Task: estimate the PBEsol result for BeAg2SnTe4 (I-42m).
Answer: density of states within about 0.2 eV of the Fermi level 0.198 states/eV per atom, shear modulus (Hill average) 16.02 GPa, Young's modulus (Hill average) 43.33 GPa, elastic constant C11 60.38 GPa, elastic constant C12 41.92 GPa and elastic constant C13 42.19 GPa

Q: What does M06-SX give for Mg4Bi2AsPO12 (Amm2) (at 6 GPa)?
A: The calculated smallest direct gap is 5.460 eV.

Q: What does DSH+SOC give for AuGeTaO5 (C2/c) (lattice parameters set to AgGeTaO5 values)?
A: The calculated smallest direct gap is 3.405 eV.

Q: What does r2SCAN+D3(BJ) give for As3PSe6 (Pm)?
A: The density is 5.135 g/cm³, the mean distance to the nearest neighbour is 2.421 Å, the lattice constant a is 6.649 Å, the lattice constant b is 3.703 Å, the lattice constant c is 9.789 Å and the β of the conventional cell is 101.8 °.

Q: What does PET-OMat-S (machine-learned potential) give for Ba2BiTaO6 (C2/m) (+2% uniaxial strain along [001], other dimensions held)?
A: The energy relative to the unstrained cell is 4.229 meV/atom and the uniaxial stress, positive in tension is 4.090 GPa.

Q: What does r2SCAN+rVV10 give for GeSnS2 (Amm2)?
A: The hole mass (harmonic mean over directions) is 0.167 m_e.

Task: estimate the HSE06 result for CrB-type NbB (Cmcm) (+1.5% shear strain between [001] and [010]).
Answer: calculated band gap 0.00 eV
In experiments on unstrained NbB (Cmcm), the band gap is 0 eV (a metal, no gap).

Task: estimate the PBEsol result for CdMg4SSe4 (Imm2) (remark: doubtful).
Answer: hole mass (harmonic mean over directions) 0.555 m_e

Task: estimate the LDA (VWN) result for SrMgAg2In2 (P-3m1) (+4.5% shear strain between [1-100] and [0001]).
Answer: density of states within about 0.2 eV of the Fermi level 0.430 states/eV per atom

Q: What does HSE06 give for WMoRu2 (Pmmm)?
A: The bulk modulus is 328 GPa.

Q: What does r2SCAN give for MgRhAl (P-62m)?
A: The volume is 16.1 Å³/atom.

Task: estimate the r2SCAN result for Mo3Ru2Cu (P4/mmm).
Answer: resistivity at 300 K 20.3 μΩ cm

Task: estimate the TPSS result for Pb3SiO6 (R-3).
Answer: calculated smallest direct gap 1.217 eV

Q: What does PBEsol give for SrMgIrGa (R3m)?
A: The resistivity times mean free path, ρλ (in the basal plane) is 11.68 10⁻¹⁶ Ω m², the resistivity times mean free path, ρλ (along c) is 50.09 10⁻¹⁶ Ω m², the Poisson's ratio (Hill average) is 0.281, the longitudinal speed of sound in a polycrystal is 3.636 km/s, the transverse speed of sound in a polycrystal is 2.007 km/s and the elastic Debye temperature is 233.8 K.

Task: estimate the r2SCAN result for CaPbO2S (P4mm).
Answer: density 5.514 g/cm³, mean distance to the nearest neighbour 2.270 Å, lattice constant a 3.964 Å, lattice constant c 5.968 Å and mean distance from the Pb site to its 4 nearest neighbours 2.178 Å

Q: What does DD-PBE0 give for Hf2TiGeO8 (Cmmm)?
A: The calculated band gap is 3.62 eV.

Q: What does HSE06+BSE give for LuScSe2O6F2 (Pm) (remark: doubtful)?
A: The binding energy of the lowest direct exciton is 1.429 eV, the energy of the lowest bright exciton is 3.961 eV and the refractive index at 589 nm with excitons is 1.861.

Task: estimate the LDA result for L21 ScCu2In ((001) biaxial strain, ε = -2%).
Answer: density of states within about 0.2 eV of the Fermi level 0.348 states/eV per atom, mean Fermi velocity 5.885 10⁵ m/s, energy relative to the unstrained cell 5.237 meV/atom and mean in-plane stress, positive in tension -2.570 GPa

Q: What does rVV10 give for ε-InSe (P-6m2) (+0.5% uniaxial strain along [11-20])?
A: The volume is 30.7 Å³/atom.

Q: What does PET-OMAD-S (machine-learned potential) give for Nb4N3 (Cmmm)?
A: The shear modulus (Hill average) is 114.1 GPa, the Young's modulus (Hill average) is 301.8 GPa, the Poisson's ratio (Hill average) is 0.322, the longitudinal speed of sound in a polycrystal is 7.177 km/s, the transverse speed of sound in a polycrystal is 3.677 km/s and the elastic Debye temperature is 541.3 K.

Task: estimate the HSE06 result for CdZn3S4 (Amm2) ((001) biaxial strain, ε = -0.8%).
Answer: calculated band gap 2.83 eV
Experimentally, Cd0.25Zn0.75S (alloy, P63mc) has a band gap of 3.2 eV (film, optical absorption).

Q: What does PBEsol give for MoSiC2 (R3m)?
A: The volume is 11.5 Å³/atom.

Q: What does r2SCAN give for LiCa2PO (P4/mmm)?
A: The electron effective mass is 0.26 m_e.

Task: estimate the DD-RSH-CAM result for La2LuScO6 (P21/c).
Answer: calculated band gap 7.72 eV